Simulation summary

1. hexagonal YFBr2 [#194]: r²SCAN+D3(BJ) (remark: without LO-TO splitting) highest optical phonon frequency at Γ 353 cm^-1
2. tetragonal NiCoCu10 [#139], cell parameters taken from Ir10CoNi: PBEsol (remark: without LO-TO splitting) highest optical phonon frequency at Γ 178 cm^-1
3. monoclinic AlGa2InSb2As2 [#8], -1% axial strain in the [001] direction: SevenNet-0 (machine-learned potential) (remark: without LO-TO splitting) highest optical phonon frequency at Γ 299 cm^-1
4. Li2HfI6 [R-3]: r²SCAN+D3(BJ) (remark: without LO-TO splitting) highest optical phonon frequency at Γ 240 cm^-1
5. tetragonal GaHg2CuTe4 [#82]: PET-OMat-S (machine-learned potential) (remark: without LO-TO splitting) highest optical phonon frequency at Γ 188 cm^-1
6. rhombohedral Sb2S2Se [#160]: MACE-MPA-0+D3(BJ) (machine-learned potential) (remark: without LO-TO splitting) highest optical phonon frequency at Γ 268 cm^-1
7. rhombohedral CdPb4STe4 [#166], at a pressure of 8 GPa: LDA (remark: without LO-TO splitting) highest optical phonon frequency at Γ 219 cm^-1
8. BeO2 [Pa-3], +2% biaxial strain in the (001) plane: PBEsol (remark: without LO-TO splitting) highest optical phonon frequency at Γ 929 cm^-1
9. tetragonal Pt5MgP [#123]: r2SCAN (remark: without LO-TO splitting) highest optical phonon frequency at Γ 334 cm^-1
10. rhombohedral SnGeSTe [#160]: PBEsol (remark: without LO-TO splitting) highest optical phonon frequency at Γ 194 cm^-1
11. tetragonal AlKGeO4 [#82]: LDA (remark: without LO-TO splitting) highest optical phonon frequency at Γ 882 cm^-1
12. rhombohedral Au3Cs3P2 [#166]: r2SCAN (remark: without LO-TO splitting) highest optical phonon frequency at Γ 309 cm^-1
13. tetragonal ZnAuZr [#107]: SevenNet-0 (machine-learned potential) (remark: doubtful: it relaxed to a cell whose proportions differ from the given one's by over 8%; without LO-TO splitting) highest optical phonon frequency at Γ 184 cm^-1
14. 1T-PdSe2 [#164], at a pressure of 10 GPa: r2SCAN (remark: without LO-TO splitting) highest optical phonon frequency at Γ 242 cm^-1 [observed: PdSe2 (orthorhombic puckered pentagonal layered, Pbca) at ambient pressure: highest zone-centre phonon 271.5 cm⁻¹ (300 K, Raman)]
15. orthorhombic CuNb4 [#69]: r2SCAN (remark: without LO-TO splitting) highest optical phonon frequency at Γ 221 cm^-1
16. rhombohedral Al5As3Sb2 [#160], cell parameters taken from Ga5As3Sb2: PBEsol (remark: without LO-TO splitting) highest optical phonon frequency at Γ 376 cm^-1
17. tetragonal ZnAgLiSiSe4 [#82]: PET-MAD-S 1.6+D3(BJ) (machine-learned potential) (remark: without LO-TO splitting) highest optical phonon frequency at Γ 430 cm^-1
18. tetragonal Al4Ir5Ge [#123], -1% axial strain in the [110] direction: MACE-MPA-0 (machine-learned potential) (remark: without LO-TO splitting) highest optical phonon frequency at Γ 396 cm^-1
19. rhombohedral Al3PdZr2 [#166]: PBEsol (remark: without LO-TO splitting) highest optical phonon frequency at Γ 454 cm^-1
20. Sn2Sc2Te5 [P-3m1]: r²SCAN+rVV10 (remark: without LO-TO splitting) highest optical phonon frequency at Γ 233 cm^-1
21. cubic InCuBa2 [#225]: PBEsol (remark: without LO-TO splitting) highest optical phonon frequency at Γ 99 cm^-1
22. tetragonal Bi2SnZn [#122], +1.5% strain along the [001] axis, no transverse cell relaxation: PET-OMat-S (machine-learned potential) (remark: without LO-TO splitting) highest optical phonon frequency at Γ 155 cm^-1
23. rhombohedral Li2CsAsBr6 [#148]: optB88-vdW (remark: without LO-TO splitting) highest optical phonon frequency at Γ 316 cm^-1
24. monoclinic BiMgAg [#12]: r2SCAN (remark: without LO-TO splitting) highest optical phonon frequency at Γ 235 cm^-1
25. rhombohedral B5P2AsSb2 [#160]: PBEsol (remark: without LO-TO splitting) highest optical phonon frequency at Γ 781 cm^-1
26. rhombohedral PtNiF6 [#148], -0.75% (10-10) biaxial strain: r2SCAN (remark: without LO-TO splitting) highest optical phonon frequency at Γ 589 cm^-1
27. CN [Pnnm], +1% biaxial strain in the (010) plane: r2SCAN (remark: without LO-TO splitting) highest optical phonon frequency at Γ 1329 cm^-1 [observed: unstrained CN (Pbca): highest zone-centre phonon 2340 cm⁻¹ (20 K, Raman spectroscopy)]
28. monoclinic TaTi3Se6Te2 [#10]: r²SCAN+rVV10 (remark: without LO-TO splitting) highest optical phonon frequency at Γ 314 cm^-1
29. cubic CsSbF6 [#225]: r2SCAN (remark: without LO-TO splitting) highest optical phonon frequency at Γ 657 cm^-1
30. cubic PtRuZrSc [#216], +2% (001) biaxial strain: HSE06 (remark: without LO-TO splitting) highest optical phonon frequency at Γ 275 cm^-1
31. trigonal Ga2CaSi2 [#164]: HSE06 (remark: without LO-TO splitting) highest optical phonon frequency at Γ 330 cm^-1
32. tetragonal Zn2AgV [#123]: PET-OMAD-S (machine-learned potential) (remark: without LO-TO splitting) highest optical phonon frequency at Γ 249 cm^-1